We ran PBEsol on ferroelectric orthorhombic hafnium oxide (+1.6% uniaxial strain along [100]) (remark: without LO-TO splitting) and found that its top zone-centre optical mode is 723 cm^-1. In experiments on unstrained HfO2 (P21/c), the highest zone-centre phonon is 773 cm⁻¹ (Raman scattering).
We ran SCAN on Ba3Hf3Al2 in P-4m2 (remark: doubtful: it includes the strain energy of another functional's geometry) and found that its ΔHf is 0.5 eV/atom.
When WCoNiSi6 (tungsten cobalt nickel silicide) in No. 156 is calculated with PBEsol, the cell volume per atom is 14 Å³ per atom.
When Ti2SiGe in No. 12 (-1% biaxial strain in the (001) plane) is calculated with PBE (remark: doubtful), the average Fermi velocity is 3.719 10⁵ m/s.
We ran TPSS on KNiPS4 in No. 136 (+1% biaxial strain in the (001) plane) and found that its calculated band gap Eg is 1.0 eV.
When spinel MnFe2O4 in Fd-3m is calculated with PBE+U, the max. atomic spin moment ms is 4.323 Bohr magnetons. Experimentally, it has an ordered moment of 4.6 μB (spinel, powder, for Mn, 4.2 K, mean over tetrahedral A site, about 81% Mn, rest Fe, neutron diffraction).
We ran PBEsol on TaTiO4 in Cmmm and found that its volumetric mass density is 7.297 g cm⁻³, its average distance from each atom to its closest neighbor is 1.997 Å, its lattice parameter a is 6.618 Å, its cell parameter along the b axis is 6.747 Å, its lattice parameter c is 2.984 Å and its mean distance between the tantalum site and the 6 closest atoms is 2.012 Å.
When SrCaPt3O8 (strontium calcium platinum oxide) in No. 160 (-2.4% uniaxial strain along [11-20], other dimensions held) is calculated with PET-OMAD-S (machine-learned potential), the E_strain is 5.410 meV per atom and the uniaxial stress σ (positive in tension) is -5.352 GPa.
When Si7C4Ge3 in No. 160 (-2.25% biaxial strain in the (0001) plane) is calculated with GFN1-xTB (tight binding), the electronic DOS in a window of about ±0.4 eV centered on the Fermi energy is 0.241 states/eV per atom.
We ran r2SCAN on HfZr2SiO8 in No. 8 (on the lattice of HfZr2TiO8) and found that its average distance from each atom to its closest neighbor is 1.951 Å and its mean distance between the silicon site and the 6 closest atoms is 1.878 Å.
When SnPSe3 in No. 14 (-3% uniaxial strain along [100], other dimensions held) is calculated with PBE (remark: doubtful: the k-points may have missed a band edge, or a crossing of bands), the me* is 0.57 mₑ.
When zincblende SiGe in No. 216 (at 2 GPa) is calculated with GFN1-xTB (tight binding), the calculated direct band gap is 1.850 eV.
When Pb2PH in No. 156 is calculated with PBEsol, the cell volume per atom is 23 Å³ per atom.
When Y2InAl2N5 (yttrium indium aluminum nitride) in No. 160 is calculated with LDA (remark: doubtful: it includes the strain energy of another functional's geometry), the ΔHf is -1.3 eV/atom.
We ran MACE-MPA-0 (machine-learned potential) on CaAl2ZrO6 (calcium aluminum zirconium oxide) in No. 123 (remark: without LO-TO splitting) and found that its top zone-centre optical mode is 818 cm^-1.
We ran LDA on Sn2CO2 in No. 119 (at 3 GPa) and found that its cell volume per atom is 14 Å³ per atom.
When BiSi2NbO8 in I-4m2 (+1.5% uniaxial strain along [001]) is calculated with PET-OMat-S (machine-learned potential), the E_strain is 2.745 meV per atom and the uniaxial stress σ (positive in tension) is 4.867 GPa.
We ran PBE on TaNbMo2P4 (tantalum niobium molybdenum phosphide) in No. 38 (-1.5% biaxial strain in the (001) plane) and found that its calculated band gap Eg is 0.0 eV.
We ran PBE on GeSi3O8 in No. 12 (+3% biaxial strain in the (100) plane, other dimensions held) and found that its average distance from each atom to its closest neighbor is 1.824 Å, its shortest Si nearest-neighbour distance is 1.805 Å and its distance from Si to its farthest first-shell neighbor is 1.909 Å.
We ran PBE+D3(BJ) on NbWS3Se in No. 156 and found that its lowest ω_opt(Γ) (< 0 if imaginary) is 27.79 cm^-1.
When Hf2TiTaN4 (hafnium titanium tantalum nitride) in No. 10 is calculated with PBE, the electronic DOS in a window of about ±0.2 eV centered on the Fermi energy is 0.389 states/eV per atom.
We ran RPBE on CdHgSTe in P4/mmm (on the lattice of PbHgSTe) and found that its calculated band gap Eg is 0.0 eV.
We ran PBE on intermetallic AuPb4 in No. 68 and found that its calculated band gap Eg is 0.0 eV.
When In4Al2P3Sb3 in No. 8 is calculated with PBEsol, the cell volume per atom is 28 Å³ per atom.
When an isolated sheet of TiPt2S2Se4 (+1% uniaxial strain along a shortest lattice vector) is calculated with PBEsol (remark: doubtful), the E_vac − E_CBM is 4.9 eV.
We ran PBE+D3(BJ) on W2S3Se in No. 8 (+1% biaxial strain in the (100) plane) and found that its E_strain is 2.907 meV per atom and its average in-plane stress (tensile positive) is 2.718 GPa.
We ran PBE on AuCuGe2 (gold copper germanide) in No. 164 (-1% biaxial strain in the (10-10) plane) and found that its lattice parameter c is 5.214 Å, its volumetric mass density is 9.454 g cm⁻³, its average distance from each atom to its closest neighbor is 2.570 Å, its shortest Ge nearest-neighbour distance is 2.557 Å, its distance from Ge to its farthest first-shell neighbor is 2.730 Å and its strain component in the direction normal to (10-10) is 1.358 %.
We ran HSE06@PBE on Ge2As2Te5 in P-3m1 (+1.5% uniaxial strain along [11-20], other dimensions held) (remark: doubtful: the step to a band edge, which was taken from another method's bands, may not hold here) and found that its calculated direct band gap is 0.629 eV.
When SrCaSn2O6 (strontium calcium tin oxide) in No. 44 is calculated with rigid-ion Morse (force field) (remark: without LO-TO splitting), the top zone-centre optical mode is 850 cm^-1.
When SnCuO2 (tin copper oxide) in No. 99 is calculated with LDA, the electronic DOS in a window of about ±0.2 eV centered on the Fermi energy is 0.429 states/eV per atom and the average Fermi velocity is 3.308 10⁵ m/s.
When ZrSiC2 in No. 6 is calculated with PBE (remark: doubtful: it includes the strain energy of another functional's geometry), the ΔHf is -0.2 eV/atom.
We ran PBEsol on Ti8Mo4CN3 in No. 164 (at 12 GPa) and found that its cell volume per atom is 12 Å³ per atom.